* alpha-MoO3 [Pnma], +0.8% biaxial strain in the (010) plane: r2SCAN+rVV10 cell volume per atom 12.5 Å³/atom; vs expt.: unstrained MoO3 (Pnma): volume 12.69 Å³/atom (diffraction)
* Ag4Pd2Ti [C2/m, no. 12]: EAM (force field) (remark: doubtful: it relaxed to a cell whose proportions differ from the given one's by over 8%) bulk modulus B_0 126 GPa
* CoRhTi4 [P4/mmm, no. 123]: DFT-r2SCAN ΔH_f -0.45 eV atom⁻¹
* AuBiCs3Rb2Sb [R3m, no. 160]: MS0 effective mass of electrons 0.21 m_e